PET-MAD-S 1.6 (machine-learned potential) gives post-perovskite SnCaO3 a volume per atom of 12.2 Å3/atom. Experiment gives SnCaO3 (Pm-3m) a volume of 10.97 Å³/atom (diffraction).
r2SCAN+rVV10 gives Al2Pt2Ir in P-3m1 a volume per atom of 15.0 Å3/atom.
r2SCAN+D3(BJ)-ATM gives Hf2Se2TeS in Pm a volume per atom of 26.7 Å3/atom.
rev-vdW-DF2 gives α-N in Pa-3 (remark: doubtful: two programs disagree under rev-vdW-DF2) a volume per atom of 21.8 Å3/atom.
DFT-HSE06 predicts that Sn2Ru in I4/mcm has a volume per atom of 19.3 Å3/atom. Experimentally, it has a volume of 19.37 Å³/atom (diffraction).
r2SCAN+rVV10 gives Pd5Mn in Cmmm a volume per atom of 14.7 Å3/atom.
DFT-HSE06 gives Be2Mg2OTe3 in P-4m2 a volume per atom of 22.0 Å3/atom.
DFT-HSE06 gives Sn3Ag2Ca in P6/mmm a volume per atom of 25.8 Å3/atom.
DFT-r2SCAN predicts that InAuMg in F-43m has a volume per atom of 22.4 Å3/atom.
vdW-DF-C09 gives Ca3V2O8 in C2/m a volume per atom of 12.6 Å3/atom.
DFT-HSE06 gives Al2GaBSb4 in Pm a volume per atom of 26.1 Å3/atom.
HISS predicts that AuNb in P4/mmm has a volume per atom of 17.2 Å3/atom.
r2SCAN+D3(BJ)-ATM gives calcium titanate-type Al2MgO4 a volume per atom of 8.5 Å3/atom. Experiment gives Al2MgO4 (Fd-3m) a volume of 9.42 Å³/atom (diffraction).
DFT (LDA) predicts that In2CuAsS2 in I-4m2 has a volume per atom of 22.5 Å3/atom.
rev-vdW-DF2 predicts that IrNbTa2 in Fm-3m has a volume per atom of 16.7 Å3/atom.
LAK predicts that Pt2NbCd in P4/mmm has a volume per atom of 17.7 Å3/atom.
DFT (LDA) predicts that NaNbS2 in P-6m2 has a volume per atom of 17.0 Å3/atom. In the lab, NaNbS2 (P63/mmc) shows a volume of 17.81 Å³/atom (diffraction).
EAM (force field) gives Heusler AlCo2Ta a volume per atom of 13.7 Å3/atom.
r2SCANh predicts that AgMoFr2I6 in Fm-3m has a volume per atom of 40.7 Å3/atom.
optB88-vdW gives HgSbP in P3m1 a volume per atom of 30.9 Å3/atom.
DFT-HSE06 gives In2SnTeO8 in Cmmm (at 2 GPa) a volume per atom of 12.2 Å3/atom.
DFT-HSE06 gives LaInO3 in P63/mmc a volume per atom of 15.6 Å3/atom. Experiment gives LaInO3 (Pnma) a volume of 13.97 Å³/atom (295 K, diffraction).
TM gives β-Si3N4 (+1.5% biaxial strain in the (0001) plane) a volume per atom of 10.7 Å3/atom. In experiments on unstrained Si3N4 (P63/m), the volume is 10.39 Å³/atom (150 K, diffraction).
DFT-HSE06 predicts that ScRbF2Br2 in P4/mmm has a volume per atom of 25.5 Å3/atom.
TM gives AuAgRh2Hf8 in I4/mmm a volume per atom of 19.2 Å3/atom.
DFT-PBEsol predicts that RuSr2BO6 in Fm-3m (remark: not the ground state; doubtful) has a volume per atom of 10.1 Å3/atom.
MS-PBEl gives InNi2PdSb in P3m1 a volume per atom of 16.3 Å3/atom.
DFT-PBEsol gives MnSn2 in I4/mcm a volume per atom of 18.7 Å3/atom. In experiments on it, the volume is 19.94 Å³/atom (157 K, diffraction).
DFT-PBEsol gives Ru3Zr5 in P4/mmm (-1.5% uniaxial strain along [110]) a volume per atom of 18.0 Å3/atom.
Hartree-Fock predicts that BaTi2O5 in C2 has a volume per atom of 13.0 Å3/atom. Measurements on BaTi2O5 (C2) find a volume of 12.70 Å³/atom (293 K, diffraction).
SG4 predicts that MoWZrN2 in Cc has a volume per atom of 12.0 Å3/atom.
GFN1-xTB (tight binding) predicts that B2NP in Pmc21 (-2.4% biaxial strain in the (100) plane) has a volume per atom of 8.5 Å3/atom.